{"compound": "Ba2MgTeO6", "space_group": "Fm-3m, no. 225", "method": "a hybrid's calculation of manganese's light (HSE06 ΔSCF on r²SCAN+U's structure, scaled to measurement)", "photon energy of Mn(II) emission [eV]": 2.25}
{"compound": "Hf4Ti2TlPbB10", "space_group": "P3m1", "method": "r2SCAN meta-GGA", "volume per atom [Å³ per atom]": 11.8}
{"compound": "(113)-oriented Cu3Hg4Ga surface", "space_group": "P4/mmm, no. 123", "method": "r2SCAN meta-GGA", "remark": "perhaps lowered by a distortion", "surface energy [J/m2]": 0.38}
{"compound": "LuYO2", "space_group": "R-3m, no. 166", "method": "r2SCAN meta-GGA", "volume per atom [Å³ per atom]": 17.5}
{"compound": "Zn4Sb2Te3", "space_group": "P-4m2", "system": "(112) surface", "method": "r²SCAN+rVV10", "surface energy [J/m2]": 0.49}
{"compound": "Cd2In2Se5", "space_group": "Pm", "method": "HSE06 hybrid DFT", "computed band gap [eV]": 1.24}
{"compound": "(0001)-oriented YCdGaGe surface", "space_group": "P-3m1, no. 164", "method": "r2SCAN meta-GGA", "surface energy [J/m2]": 0.73}
{"compound": "Mg8Ni3CdSb3Te6", "space_group": "P3m1, no. 156", "method": "r2SCAN meta-GGA", "magnetic moment [μB per atom]": 0.00}
{"compound": "Sr3Pt2Sb2HI", "space_group": "R3m", "method": "r²SCAN+rVV10", "magnetic moment [μB per atom]": 0.00}
{"compound": "AlB2-type titanium diboride", "space_group": "P6/mmm, no. 191", "experimental value": "density = 4.51 g/cm³ (fibre)", "method": "DFT (PBEsol)", "volumetric mass density [g/cm^3]": 4.60, "energy relative to the most stable decomposition products [meV atom⁻¹]": -266, "total DOS at the Fermi energy [per eV per atom]": 0.13}
{"compound": "Ca15Zn4BeO20", "space_group": "P1, no. 1", "method": "r²SCANh, of the electrons alone, at long wavelengths", "n": 1.876, "linear birefringence": 0.018}
{"compound": "Pd5Tl3", "space_group": "Pmma, no. 51", "method": "revTPSS", "magnetic moment [μB per atom]": 0.00}
{"compound": "TaNbO5", "space_group": "Pnma", "method": "r2SCAN meta-GGA", "volume per atom [Å³ per atom]": 17.8}
{"compound": "Co3Sn4", "space_group": "C2/m, no. 12", "method": "r2SCAN meta-GGA", "volume per atom [Å³ per atom]": 17.9}
{"compound": "(010)-oriented Sc2Ir3Ga surface", "space_group": "Cmmm, no. 65", "method": "r2SCAN meta-GGA", "surface energy [J/m2]": 2.05}
{"compound": "MgIn2Te4 (magnesium indium telluride)", "space_group": "I-4, no. 82", "method": "the study of doping limits (r²SCAN+rVV10, against HSE06's band edges)", "p-type Fermi level limit above Ev [eV]": 0.80, "depth of the n-type pinning level below the bottom of the conduction band [eV]": 0.44, "lower of the n-type and p-type doping limits [eV]": 0.44}
{"compound": "Ba2Au2Ge", "space_group": "Immm, no. 71", "method": "r2SCAN meta-GGA", "volumetric mass density [g/cm^3]": 8.66, "energy relative to the most stable decomposition products [meV atom⁻¹]": 97, "E_coh per atom [eV atom⁻¹]": 3.64, "total DOS at the Fermi energy [per eV per atom]": 0.22}
{"compound": "V3AuB5", "space_group": "P-3m1", "method": "r2SCAN meta-GGA", "formation energy per atom [eV atom⁻¹]": -0.67}
{"compound": "CaNi12Ge3As4", "space_group": "P-6", "method": "DFT (PBEsol)", "shear modulus of elasticity [GPa]": 41, "Young's modulus (Y) [GPa]": 112}
{"compound": "ordered NaSn0.5Ge0.5P", "space_group": "Pm, no. 6", "method": "HSE06 hybrid DFT", "computed Eg^dir [eV]": 1.73}
{"compound": "Ni3Pd", "space_group": "Pmma, no. 51", "method": "r2SCAN meta-GGA", "formation energy per atom [eV atom⁻¹]": 0.03}
{"compound": "CuMg9O10", "space_group": "C2/m", "method": "r²SCAN+U", "volume per atom [Å³ per atom]": 9.3}
{"compound": "SrIrO4", "space_group": "I41/a, no. 88", "method": "r2SCAN meta-GGA", "site magnetic moment (max.) [μ_B]": 0.31, "volume magnetization μ0M [T]": 0.00, "energy of the lowest non-ferromagnetic order relative to the ferromagnetic state [meV per magnetic atom]": -13}
{"compound": "Y2IrO6", "space_group": "P21/c, no. 14", "method": "r2SCAN meta-GGA", "computed band gap [eV]": 0.66}
{"compound": "LaCeO2", "space_group": "R-3m, no. 166", "method": "r2SCAN meta-GGA", "volumetric mass density [g/cm^3]": 7.85, "energy relative to the most stable decomposition products [meV atom⁻¹]": 0, "E_coh per atom [eV atom⁻¹]": 6.47, "total DOS at the Fermi energy [per eV per atom]": 0.53}
{"compound": "(001)-oriented ordered ZrSn0.75Si0.25Te surface", "space_group": "P-42m, no. 111", "system": "slab: large", "method": "r2SCAN meta-GGA", "DFT-r2SCAN adsorption energy of atomic fluorine [eV]": -0.95}
{"compound": "Mo6Ni3GaN2", "space_group": "R32, no. 155", "method": "r2SCAN meta-GGA", "formation energy per atom [eV atom⁻¹]": -0.32}
{"compound": "Ti2Ir2Au2Al", "space_group": "Amm2", "method": "r2SCAN meta-GGA", "bulk modulus [GPa]": 188}
{"compound": "CsTlF3", "space_group": "Fm-3m, no. 225", "method": "HSE06 hybrid DFT", "computed Eg^dir [eV]": 3.75, "computed band gap in the presence of spin-orbit coupling [eV]": 3.15}
{"compound": "SrBe4O5", "space_group": "P321, no. 150", "method": "HSE06 hybrid DFT", "computed Eg^dir [eV]": 5.80}
{"compound": "CoGa3Si2O10", "space_group": "P21212", "method": "r2SCAN meta-GGA", "shear modulus of elasticity [GPa]": 78, "Young's modulus (Y) [GPa]": 201}
{"compound": "(100)-oriented Lu2FeIr5B2 surface", "space_group": "P4/mbm, no. 127", "method": "r2SCAN meta-GGA", "surface energy [J/m2]": 2.49}